HLE17 gives a neutral Cu monovacancy in rhombohedral lanthanum copper oxide (LaCuO₃) [R3̄c] (40-atom cell) an electronic density of states near the Fermi level (within about 0.4 eV) of 0.259 states/eV per atom.
HSE03 predicts that the (10-11) surface of Co2CuSn4 [R-3m] (10.5 Å film) has an electronic density of states near the Fermi level (within about 0.2 eV) of 0.629 states/eV per atom.
vdW-DF3-opt1 gives a neutral Ga-on-In antisite (site 1 of 4) in triclinic AsGa₂In₂P₃ [P1] (32-atom cell, from the pure elements) (remark: doubtful: it includes the strain energy of another functional's geometry) a ΔE_f of -0.4 eV.
r2SCAN+rVV10 predicts that a neutral Co-on-Zr antisite in rhombohedral Zr-Ir-Co compound Zr₂IrCo [R3̄m] (32-atom cell) has an electronic density of states near the Fermi level (within about 0.4 eV) of 0.504 states/eV per atom, a spin polarization ratio near the Fermi energy of -4.63 %, a M_tot per cell of 2.729 μ_B and a maximum site-projected spin moment of 2.233 μ_B.
vdW-DF3-opt2 gives a neutral native Ga interstitial in rhombohedral indium gallium sulfide (InGa₃S₄) [R3m] (32-atom cell, from the pure elements) (remark: doubtful: it includes the strain energy of another functional's geometry) a ΔE_f of 1.6 eV.
r2SCAN+rVV10 predicts that a Zn dopant on a Ru site in rhombohedral barium lanthanum ruthenium oxide (Ba₂LaRuO₆) [R3̄] (1 in 4) (remark: not the ground state; doubtful) has a M_tot per cell of 8.074 μ_B.
DFT (LDA) gives a neutral Hf vacancy (site 1 of 3) in Hf2Se3 [R-3] (30-atom cell, Se-rich) (remark: doubtful: it includes the strain energy of another functional's geometry) a ΔE_f of -2.5 eV.
DFT (LDA) predicts that triclinic zinc cadmium arsenide (ZnCdAs₈) [P1̄] has an electronic density of states near the Fermi level (within about 0.4 eV) of 0.124 states/eV per atom.
DFT-PBEsol predicts that a slab cut parallel to the (100) plane of silver aluminum oxide (AgAlO₂) (about 11 Å thick, with Na for the outermost Ag) has an EA of 4.1 eV.
DFT-r2SCAN predicts that tetragonal strontium nickel silicide (SrNiSi₃) [I4mm] has an a-axis lattice constant of 4.172 Å and a unit-cell parameter c of 9.779 Å. Experimentally, SrNiSi3 (I4mm) has a = 4.193 Å (X-ray powder diffraction).
mBEEF gives a neutral Hg monovacancy in orthorhombic cadmium mercury zinc selenide (Cd₂HgZnSe₄) [Amm2] (32-atom cell) (remark: doubtful: the moment doesn't fit the electron count, so bands are partly filled on this k-mesh) a theoretical max. energy gap near E_F of 0.864 eV and a theoretical energy separation between the highest filled and lowest empty states of 0.000 eV.
DFT (LDA) gives a neutral I monovacancy (next to 2 Ga, 3 K and 1 Na) in monoclinic potassium sodium gallium iodide (K₂NaGaI₄) [P2/m] (32-atom cell) a M_tot per cell of 1 μ_B and a maximum site-projected spin moment of 0.358 μ_B.
HISS predicts that monoclinic Co-Rh-Pd compound CoRh₂Pd₁₂ [C2/m] has a theoretical band-gap energy of 0.0 eV.
HISS gives monoclinic B₂Ba₂CoO₆ [C2/m] (remark: not the ground state) a maximum site-projected spin moment of 2.742 μ_B.
r2SCAN+SOC predicts that a Te dopant on an As site (site 1 of 2) in orthorhombic As₃SbY₄ [Cmmm] (1 in 12) has an electronic density of states near the Fermi level (within about 0.4 eV) of 0.122 states/eV per atom.
DFT-PBEsol predicts that Sb substituting for As in BaScAs [P4/nmm] (1 in 8) has a ΔE_sub of 0.5 eV.
DFT-r2SCAN gives a Cl dopant on a S site (site 4 of 4) in triclinic Cd₄HgS₄Se [P1] (1 in 16) a ΔE_sub of 0.1 eV.
DFT-PBEsol gives neutral Ne in an interstitial position in monoclinic BaCrO₆Se [C2] (27-atom cell) a M_tot per cell of 6 μ_B and a maximum site-projected spin moment of 1.818 μ_B.
vdW-DF2 gives a (110) film of CeC2 (about 10 Å thick) an electronic density of states near the Fermi level (within about 0.2 eV) of 2.291 states/eV per atom.
DFT-HSE06 gives a neutral Ta-on-Nb antisite in orthorhombic Ta-Nb-Fe compound Ta₃Nb₂Fe [Cmmm] (24-atom cell) (remark: doubtful) a M_tot per cell of 4.679 μ_B.
AM05 gives Pt substituting for Mo in β-MoB2 [R-3m] (1 in 8) an electronic density of states near the Fermi level (within about 0.4 eV) of 0.370 states/eV per atom.
r2SCAN+D3(BJ) gives a Pb dopant on a Cu site (site 2 of 2) in rhombohedral copper tin chloride (Cu₂SnCl₆) [R3] (1 in 8) an a-axis lattice constant of 6.439 Å, a unit-cell parameter c of 18.33 Å, a mean distance between the dopant and its 3 nearest neighbours of 2.848 Å and a ΔV/V (per-atom volumes) of 6.600 %.
DFT-HSE06 predicts that a neutral native Mg interstitial in monoclinic Mg-Cu-Ga compound Mg₄CuGa [C2/c] (24-atom cell, from the pure elements) (remark: doubtful: it includes the strain energy of another functional's geometry) has a ΔE_f of 1.1 eV.
DFT (LDA) gives rhombohedral SbSc₂Te [R3̄m] an electronic density of states near the Fermi level (within about 0.4 eV) of 0.551 states/eV per atom.
HISS+SOC predicts that the (100) surface of Hf2PtGa2 [C2/m] (9.0 Å film) has a work function Φ of 4.3 eV.
DFT-PBEsol gives orthorhombic Ag₂SSnTe₂ [Cmc2₁] a bulk elastic modulus of 48 GPa.
DFT-PBEsol gives GaB2As2Sb [Cm] an electronic density of states near the Fermi level (within about 0.4 eV) of 0.197 states/eV per atom.
HISS predicts that tetragonal lanthanum gallium selenide (La₅GaSe₄) [I4/m] has a theoretical band-gap energy of 0.0 eV.
DFT-r2SCAN predicts that the (110) surface plane of tetragonal Fe-Pt-Pd-Ni compound Fe₂PtPdNi₂ [P4/mmm] (3.7 Å film) has an electronic density of states near the Fermi level (within about 0.2 eV) of 0.921 states/eV per atom and a maximum site-projected spin moment of 3.317 μ_B.
SevenNet-0 (machine-learned potential) gives a neutral Al monovacancy (site 3 of 4) in monoclinic scandium indium aluminum nitride (Sc₃InAl₄N₈) [Pm] (48-atom cell, from the pure elements) a ΔE_f of 7.3 eV.
DFT-r2SCAN gives tetragonal Mg-Ti-Ga compound MgTi₂Ga₂ [P4/mbm] an a-axis lattice constant of 6.952 Å, a unit-cell parameter c of 3.483 Å, a mass density of 5.120 g/cm3, a mean nearest-neighbour distance of 2.578 Å and a shortest interatomic distance of 2.445 Å.
DFT-PBEsol predicts that Mo substituting for W in W2C [P-31m] (1 in 18) has a ΔE_sub of -0.2 eV.